Computed values

[PBE] HgSnSe2 (R-3m) (remark: without LO-TO splitting): highest-frequency Γ mode without LO–TO splitting = 127 1/cm
[LDA] graphite (carbon) (P63/mmc) (remark: without LO-TO splitting): highest-frequency Γ mode without LO–TO splitting = 1610 1/cm [experiment: highest zone-centre phonon = 1338 cm⁻¹ (polycrystal, UV Raman)]
[PET-OMAD-S (machine-learned potential)] beta-brass (CuZn) (Pm-3m) (remark: without LO-TO splitting): highest-frequency Γ mode without LO–TO splitting = 205 1/cm
[PBE+D3(BJ)] NaIn (Fd-3m) (remark: without LO-TO splitting): highest-frequency Γ mode without LO–TO splitting = 182 1/cm
[bond-order (force field)] ZnCdTe2 (P-4m2), +2.4% equibiaxial strain in (001) (remark: without LO-TO splitting): highest-frequency Γ mode without LO–TO splitting = 232 1/cm
[r2SCAN+D3(BJ)-ATM] Al5GaP6 (P31m) (remark: without LO-TO splitting): highest-frequency Γ mode without LO–TO splitting = 446 1/cm
[GFN1-xTB (tight binding)] HfTi5N6 (P2/m) (remark: without LO-TO splitting): highest-frequency Γ mode without LO–TO splitting = 454 1/cm
[PET-OMat-S (machine-learned potential)] Sn3S2Se (I4/mmm), same cell size and shape as Pb3S2Se (remark: without LO-TO splitting): highest-frequency Γ mode without LO–TO splitting = 153 1/cm
[PBEsol] In6As5N (P31m) (remark: without LO-TO splitting): highest-frequency Γ mode without LO–TO splitting = 479 1/cm
[r2SCAN] CsAuSe (Cmcm), +2.25% biaxial strain in the (001) plane, other dimensions held (remark: without LO-TO splitting): highest-frequency Γ mode without LO–TO splitting = 226 1/cm
[PET-OMat-S (machine-learned potential)] LaHg2 (P6/mmm), -2% biaxial strain in the (0001) plane (remark: without LO-TO splitting): highest-frequency Γ mode without LO–TO splitting = 120 1/cm
[WC] Cd2HgTe3 (I-4m2), -2.4% equibiaxial strain in (001) (remark: without LO-TO splitting): highest-frequency Γ mode without LO–TO splitting = 167 1/cm
[MACE-MPA-0 (machine-learned potential)] CuAlSn2O6 (Pmm2) (remark: without LO-TO splitting): highest-frequency Γ mode without LO–TO splitting = 688 1/cm
[PET-MAD-S 1.6 (machine-learned potential)] Al2AsN (P4/mmm), -1.5% uniaxial strain along [100] (remark: without LO-TO splitting): highest-frequency Γ mode without LO–TO splitting = 505 1/cm
[PET-MAD-S 1.6 (machine-learned potential)] Ba2Li2CS (P-6m2) (remark: without LO-TO splitting): highest-frequency Γ mode without LO–TO splitting = 420 1/cm
[PW91] half-Heusler yttrium platinum bismuth (remark: without LO-TO splitting): highest-frequency Γ mode without LO–TO splitting = 154 1/cm
[GFN1-xTB (tight binding)] In5AlP6 (P3m1) (remark: without LO-TO splitting): highest-frequency Γ mode without LO–TO splitting = 374 1/cm
[MACE-MPA-0 (machine-learned potential)] LaScAl2O6 (I-42m) (remark: without LO-TO splitting): highest-frequency Γ mode without LO–TO splitting = 748 1/cm
[PET-OMAD-S (machine-learned potential)] InAlSb2 (P3m1) (remark: without LO-TO splitting): highest-frequency Γ mode without LO–TO splitting = 296 1/cm
[PBE] Al3AsSb2 (P3m1) (remark: without LO-TO splitting): highest-frequency Γ mode without LO–TO splitting = 345 1/cm
[EAM (force field)] Zr3Ag (Pm-3m), ε_biax = -1.5% in the (001) plane, all other strains zero (remark: without LO-TO splitting): highest-frequency Γ mode without LO–TO splitting = 211 1/cm
[LDA] wurtzite gallium(III) nitride, under an applied pressure of 10 GPa (remark: without LO-TO splitting): highest-frequency Γ mode without LO–TO splitting = 764 1/cm [experiment: GaN (P63mc) at ambient pressure: highest zone-centre phonon = 692 cm⁻¹ (300 K, inelastic x-ray scattering)]
[MACE-MPA-0 (machine-learned potential)] ZnSnO3 (R32) (remark: without LO-TO splitting): highest-frequency Γ mode without LO–TO splitting = 630 1/cm
[PBEsol] K4PtNiH4 (P4/mmm) (remark: without LO-TO splitting): highest-frequency Γ mode without LO–TO splitting = 1990 1/cm
[PBE] WMoO6 (P4mm), under an applied pressure of 4.5 GPa (remark: without LO-TO splitting): highest-frequency Γ mode without LO–TO splitting = 1016 1/cm
[PBE] Cd5Sn (R32) (remark: without LO-TO splitting): highest-frequency Γ mode without LO–TO splitting = 119 1/cm
[PBE] SnSi5 (P3m1), ε_biax = +1% in the (0001) plane, all other strains zero (remark: without LO-TO splitting): highest-frequency Γ mode without LO–TO splitting = 472 1/cm
[PBEsol] caesium peroxide (Immm), uniaxial strain ε = +3% along [001] (remark: without LO-TO splitting): highest-frequency Γ mode without LO–TO splitting = 833 1/cm [experiment: unstrained CsO (Immm): highest zone-centre phonon = 742 cm⁻¹ (by Raman scattering)]
[r2SCAN] Li2MnN2 (P-3m1), uniaxial strain ε = -0.75% along [1-100] (remark: without LO-TO splitting): highest-frequency Γ mode without LO–TO splitting = 692 1/cm
[MACE-MPA-0 (machine-learned potential)] YSc6GaN8 (Pmm2) (remark: without LO-TO splitting): highest-frequency Γ mode without LO–TO splitting = 615 1/cm
[PW91] TaMo5 (P2/m) (remark: without LO-TO splitting): highest-frequency Γ mode without LO–TO splitting = 253 1/cm
[SevenNet-0 (machine-learned potential)] CuTaCo2 (P4/mmm) (remark: without LO-TO splitting): highest-frequency Γ mode without LO–TO splitting = 223 1/cm